intermetallic SrCuIn (space group #12) (on the lattice of SrAgIn) was studied in HSE, where its theoretical band-gap energy equals 0.0 eV.
Within GW (G0W0@r2SCAN), KAsF₄ (space group #5) (+1.5% biaxial strain in the (001) plane) is found to have a theoretical band-gap energy of 8.4 eV.
Experiment gives unstrained MgSiO3 (enstatite, Pbca) a band gap of 8.8 eV (300 K, normal-incidence specular reflectance). Within M06, akimotoite (MgSiO₃) (+0.75% uniaxial strain along [1-100]) is found to have a theoretical band-gap energy of 9.1 eV.
CdBeSSe (space group #156) was studied in GGA-PBEsol, where its theoretical band-gap energy equals 0.9 eV.
Mg₄TaNbN₆ (magnesium tantalum niobium nitride) (space group #8) was studied in r2SCANh, where its theoretical band-gap energy equals 3.9 eV.
M-type LuTaO4 (space group C2/c) (-1.5% uniaxial strain along [001]) was studied in HISS, where its theoretical band-gap energy equals 6.6 eV.
Within LDA, Sc₂AlN₃ (scandium aluminum nitride) (space group #12) is found to have a theoretical band-gap energy of 0.3 eV.
Within GLLB-SC, β-Al2TiO5 (space group Cmcm) (-1% uniaxial strain along [001]) is found to have a theoretical band-gap energy of 5.1 eV.
Experimentally, ScSi (Cmcm) at ambient pressure has a band gap of 0 eV (metallic, no gap). CrB-type ScSi (space group #63) (at 2.5 GPa) was studied in r²SCAN, where its theoretical band-gap energy equals 0.0 eV.
Within r²SCAN, BaMgTe2 (space group R3m) is found to have a theoretical band-gap energy of 1.8 eV.
Within HSE, ordered Hf₀.₅Zr₀.₅Au (space group #47) is found to have a theoretical band-gap energy of 0.0 eV.
Within HSE, CdHg₂Zn₂Te₅ (cadmium mercury zinc telluride) (space group #160) is found to have a theoretical band-gap energy of 0.8 eV.
Co2Pt2NiAl (space group P4mm) was studied in HSE, where its theoretical band-gap energy equals 0.0 eV.
Within HSE, Ta4WV (space group P4/mmm) is found to have a theoretical band-gap energy of 0.0 eV.
Within LAK, intermetallic CuSnBi (space group #186) (at 2 GPa) is found to have a theoretical band-gap energy of 0.0 eV.
Within GGA-PBEsol, CuIrS₂ (copper iridium sulfide) (space group #11) is found to have a theoretical band-gap energy of 0.7 eV.
Within GGA-PBEsol, BAl4As4Sb (space group Imm2) is found to have a theoretical band-gap energy of 0.3 eV.
Within HSE, CuIn₂BiSe₂ (copper indium bismuth selenide) (space group #119) is found to have a theoretical band-gap energy of 0.0 eV.
Within M08-HX, TiSnO₄ (titanium tin oxide) (space group #119) (+1.5% biaxial strain in the (001) plane) is found to have a theoretical band-gap energy of 7.3 eV.
K₂PtP₂ (potassium platinum phosphide) (space group #63) was studied in r²SCAN, where its theoretical band-gap energy equals 0.8 eV.
Within HSE, Ni2Ag3 (space group R-3m) (on the lattice of Pt2Ag3) is found to have a theoretical band-gap energy of 0.0 eV.
Cd₂HgS₃ (cadmium mercury sulfide) (space group #156) was studied in HSE, where its theoretical band-gap energy equals 1.4 eV.
Within HISS, intermetallic SrNi₂Ga₃ (space group #191) is found to have a theoretical band-gap energy of 0.0 eV.
NaGaIn₂I₆ (sodium gallium indium iodide) (space group #148) was studied in HSE, where its theoretical band-gap energy equals 1.3 eV.
Within B3PW91, MgGeP₂O₈ (space group #12) (-2% uniaxial strain along [001]) is found to have a theoretical band-gap energy of 5.7 eV.
Cu₃YAl₂O₆ (copper yttrium aluminum oxide) (space group #12) was studied in WC, where its theoretical band-gap energy equals 1.9 eV.
Within LDA, Mg₂CdS₃ (magnesium cadmium sulfide) (space group #9) is found to have a theoretical band-gap energy of 2.2 eV.
In experiments on unstrained HfS2 (CdI2-type layered hexagonal, P-3m1), the band gap is 2.01 eV (single crystal, 300 K, optical absorption). 1T-HfS₂ (space group #164) (-0.75% biaxial strain in the (0001) plane) was studied in GW (G0W0@r2SCAN), where its theoretical band-gap energy equals 2.1 eV.
In experiments on unstrained AuSn (B8_1, P63/mmc), the band gap is 0 eV (a metal, no gap). δ-AuSn (space group P63/mmc) (+1% uniaxial strain along [11-20]) was studied in LAK, where its theoretical band-gap energy equals 0.0 eV.
intermetallic ZrAuAl (space group #216) was studied in evGW0@r2SCAN, where its theoretical band-gap energy equals 1.0 eV.
Within PBEsol+DMFT, intermetallic Ti₃Ir₂CoAl₃ (space group #189) is found to have a theoretical band-gap energy of 0.0 eV.
L12 TaRh₃ (space group #221) (-2.4% uniaxial strain along [110]) was studied in HSE, where its theoretical band-gap energy equals 0.0 eV.